Computed values

Cs₂HgPdBr₆ (I4/mmm) by HSEsol -> calculated Eg 2.33 eV
Ca₃BN₃ (Cmcm) by HSE06 -> calculated Eg 1.92 eV
pyrochlore Lu₂Sn₂O₇ by an optimally tuned hybrid with spin-orbit coupling -> calculated Eg 5.22 eV
CoFe₃Se₄ (P4̄2m) by HSE06 -> calculated Eg 1.37 eV
Ta₃O₇F (Cmm2) by HSE06 -> calculated Eg 3.89 eV
ordered Cs₀.₅Rb₀.₅AuCl₃ (I4̄m2) by HSE06 -> calculated Eg 0.84 eV
orthorhombic CaCl2 (Pnnm) by DD-r2SCANH -> calculated Eg 9.10 eV [lab value: band gap 10.5 eV (single crystal, XPS and quantum yield)]
Li5V3O8 (P2/m) by r2SCAN+U -> calculated Eg 0.96 eV
perovskite MnVO₃ by r2SCAN+U -> calculated Eg 0.42 eV
NaAgMnI₄ (I4̄) by r2SCAN+rVV10 -> calculated Eg 3.07 eV
LuAlB4 (Pbam) by r2SCAN -> calculated Eg 0.00 eV
S2O6I4Cl4 (P-1) by HSE06 -> calculated Eg 2.84 eV
KPb2BiO6 (C2/m) by HSE06 -> calculated Eg 2.28 eV
CsLiHgSe2 (I-4m2) by HSE06 -> calculated Eg 1.73 eV
AgBaTeF (P4/nmm) by HSE06 -> calculated Eg 2.44 eV
rhombohedral Bi2Te3 (R-3m) by vdW-DF-cx -> calculated Eg 0.29 eV [lab value: band gap 0.13 eV (rhombohedral tetradymite, earlier experiments)]
KAg2TaSe4 (Ama2) by HSE06 -> calculated Eg 2.43 eV
K2Pt5Cl12 (P-1) by r2SCAN+rVV10 -> calculated Eg 1.42 eV
AuNbI₆ (C2/m) by HSE06 -> calculated Eg 1.01 eV
FeMoO4 (I41md) by PBE+U -> calculated Eg 1.12 eV
RaCdSiTe₄ (I222) by HSE06+D3 -> calculated Eg 1.36 eV
antiperovskite Gd₃AlC by r2SCAN -> calculated Eg 0.00 eV
Na2PdH3 (Immm) by r2SCANh -> calculated Eg 0.00 eV
Ca₂PdPt₂Be (Cmcm) by r2SCAN -> calculated Eg 0.00 eV